Calculated properties

CGeSn6 in #156, -1.2% (0001) biaxial strain by PBEsol (remark: without LO-TO splitting) → highest zone-center phonon 508 cm-1
beryllium telluride (BeTe) in #136, -1% [110] uniaxial strain by PBEsol (remark: without LO-TO splitting) → highest zone-center phonon 511 cm-1 [expt.: BeTe (F-43m): highest zone-centre phonon = 461 cm⁻¹ (film, Raman scattering)]